Computed values

Within DFT-HSE06, LaAuPH [P3m1, no. 156] is found to have a computed band gap E<sub>g</sub> of 0.61 eV.
Within r²SCAN+SOC, Hf on the Nb site (site 3 of 3) in Ti<sub>2</sub>Nb<sub>4</sub>N<sub>3</sub> [Cm, no. 8] (substitution level 1/12) (remark: doubtful: it includes the strain energy of another functional's geometry) is found to have an energy of substitution of -0.24 eV.
Cu on the Zn site in SrMgZn [P-6m2, no. 187] (substitution level 1/12) was studied in DFT-r2SCAN (remark: doubtful), where its energy of substitution equals 0.53 eV.
A (100) slab of SrRuPF [P4/nmm, no. 129] (d<sub>slab</sub> = 6.0 Å) was studied in HISS, where its computed band gap E<sub>g</sub> equals 0.00 eV.
The (100) surface of TiRu4Ge3 [I4/mmm] (6.4 Å film) was studied in r²SCAN+SOC, where its near-Fermi-level density of states (DOS, window half-width ≈ 0.2 eV) equals 0.614 states/eV per atom.
Within TASK, a neutral Re antisite on the S site (site 4 of 4) in orthorhombic W2VReS8 [Imm2, No. 44] (supercell size: 24 atoms) (remark: doubtful) is found to have a computed largest spacing between adjacent energy levels near the Fermi level of 0.483 eV and a computed HOMO-LUMO energy gap ΔE<sub>HL</sub> of 0.483 eV.
Within DFT-r2SCAN, a neutral Cu interstitial in Cd2HgSe3 [Cm] (30-atom cell) is found to have a max. displacement of host atoms of 0.265 Å.
CaLa<sub>2</sub>ZrO<sub>6</sub> [R-3, no. 148] was studied in DFT-HSE06, where its cell volume per atom equals 14.9 Å^3/atom.
A neutral Sc-on-Ru antisite defect in ScRu<sub>2</sub>Ga<sub>2</sub> [P4/mbm, no. 127] (30-atom supercell, elemental reference states) was studied in PET-OMAD-S (machine-learned potential) (remark: doubtful: the cell's symmetry or starting geometry may have kept it from a lower structure), where its defect formation enthalpy ΔH<sub>f</sub> equals 0.30 eV.
A neutral Ga-on-Sc antisite defect (site 1 of 2) in Y<sub>3</sub>Sc<sub>2</sub>GaN<sub>6</sub> [Cm, no. 8] (36-atom supercell, elemental reference states) was studied in PET-OMAD-S (machine-learned potential), where its defect formation enthalpy ΔH<sub>f</sub> equals 4.17 eV.
Within DFT-HSE06, ordered LiBa<sub>0.5</sub>Sr<sub>0.5</sub>Bi [C2/m, no. 12] is found to have a cell parameter a of 8.569 Å, a unit cell dimension b of 4.950 Å, a cell parameter along the c axis of 8.843 Å, a ρ<sub>calc</sub> of 5.816 g/cm³, a ⟨d<sub>NN</sub>⟩ of 3.097 Å and an average distance between Sr and its 12 nearest neighbours of 3.495 Å.
HfZrTaSe6 [R3] was studied in r²SCAN+D3(BJ), where its cell volume per atom equals 24.0 Å^3/atom.
Ge on the Si site (site 1 of 2) in Nb<sub>2</sub>IrPdSi<sub>2</sub> [Pmc2<sub>1</sub>, no. 26] (substitution level 1/8) was studied in DFT-PBEsol, where its near-Fermi-level density of states (DOS, window half-width ≈ 0.4 eV) equals 0.503 states/eV per atom.
Within DFT (LDA), Ag on the Mg site in ordered Mg<sub>0.25</sub>Cd<sub>0.5</sub>Zn<sub>0.25</sub>Te [P1, no. 1] (substitution level 1/4) (remark: doubtful: it includes the strain energy of another functional's geometry) is found to have an energy of substitution of 2.14 eV.
A neutral Ca vacancy (site 2 of 3) in SrCa<sub>5</sub>Ag<sub>6</sub> [P2/m, no. 10] (24-atom supercell, elemental reference states) was studied in DFT-HSE06 (remark: doubtful: it includes the strain energy of another functional's geometry), where its defect formation enthalpy ΔH<sub>f</sub> equals 0.68 eV.
A neutral Ga vacancy (site 1 of 4) in Ga<sub>2</sub>AlN<sub>3</sub> [Pm, no. 6] (48 atoms/cell) was studied in r²SCAN+D3(BJ), where its computed largest spacing between adjacent energy levels near the Fermi level equals 1.559 eV and its computed HOMO-LUMO energy gap ΔE<sub>HL</sub> equals 0.528 eV. In the lab, Ga2AlN3 (alloy, P63mc) shows a band gap of 4.09 eV (film, photoluminescence peak).